DFT results

Tb6RhBr10 [P-1]; r²SCAN+rVV10; electron effective mass me* at 11° to [01−1]: 4.0 m_e; electron effective mass me* at 18° to [1−1−1]: 6.3 m_e; electron effective mass me* at 12° to [111]: 12 m_e
Sc3Ru4Si [P4/mmm]; DFT (r2SCAN) (remark: metallic, and in good metals electrons carry most of the heat); Pugh's ductility index (B/G): 2.65; longitudinal acoustic velocity: 5.80 km/s; transverse sound velocity: 2.91 km/s; average acoustic velocity: 3.26 km/s; TD: 392 K; minimum phonon thermal conductivity: 1.1 W/mK
SnMoF6 [P-1]; r²SCAN+U; formation energy relative to the convex hull: 137 meV atom⁻¹; density ρ: 4.16 g/cc; E_form (SOC): -2.565 eV/atom
IrSiTe [P21/c]; GW (G0W0 from r²SCAN); calculated smallest valence-to-conduction band separation at the same k-point: 1.68 eV; VBM quasiparticle weight Z: 0.78; quasiparticle weight at the conduction band minimum: 0.78; calculated band gap with SOC: 1.44 eV; calculated smallest same-k valence-to-conduction gap with SOC: 1.66 eV
Y3Co8Ga [R3m, #160]; DFT (r2SCAN); calculated energy band gap: 0.0 eV
Sc11Co4In9 [Cmmm]; DFT (r2SCAN); nearest-neighbour bond length d(Sc–Co): 2.58 Å; nearest-neighbour bond length d(Co–In): 2.85 Å; nearest-neighbour bond length d(Sc–In): 2.96 Å
Ti8MoBi2 [C2/m, #12]; DFT (r2SCAN); net magnetic moment μ: 0.0 μ_B/atom
Ruddlesden-Popper Sr2TiO4; hybrid DFT (HSE06); calculated smallest valence-to-conduction band separation at the same k-point: 3.71 eV; calculated band gap with SOC: 3.52 eV; vs lab value: band gap 3.46 eV (K2MgF4-type layered perovskite, powder, diffuse reflectance spectroscopy)
SrAg2GaSn [I4mm]; DFT (r2SCAN); N(EF) including spin-orbit coupling: 0.41 per eV per atom
Y2CoB10 [Pbam, #55]; DFT (r2SCAN) (remark: metallic, and in good metals electrons carry most of the heat); Pugh's ductility index (B/G): 1.51; longitudinal acoustic velocity: 8.98 km/s; transverse sound velocity: 5.33 km/s; average acoustic velocity: 5.90 km/s; TD: 822 K; minimum phonon thermal conductivity: 2.4 W/mK
LaNiGa2 [Cmmm, #65]; DFT (r2SCAN); optical reflectivity R at 450 nm: 46 %; optical reflectivity R at 550 nm: 46 %; optical reflectivity R at 633 nm: 50 %; optical reflectivity R at 650 nm: 50 %
CaMg3Zn8 [R3m, #160]; DFT (r2SCAN); optical reflectivity R at 450 nm: 80 %; optical reflectivity R at 550 nm: 75 %; optical reflectivity R at 633 nm: 74 %; optical reflectivity R at 650 nm: 74 %